Compound  Symmetry  Case  Theory  Result  experimental value
hcp Ag  P63/mmc  -  LAK  calculated energy gap 0.00 eV  Ag (Fm-3m): band gap = 0 eV (a metal, no gap)
cubic AlN(110) surface  F-43m  10.8 Å film  r2SCAN  specific surface energy 2.55 J/m2  -